First-principles data

In experiments on WB (I41/amd), the volume is 10.27 Å³/atom (diffraction). Within r2SCAN, β-WB (Cmcm) is found to have an average volume per atom of 10.3 A^3/atom. Within r2SCAN, HfZr₂O (Pnna, No. 52) is found to have an average volume per atom of 17.8 A^3/atom.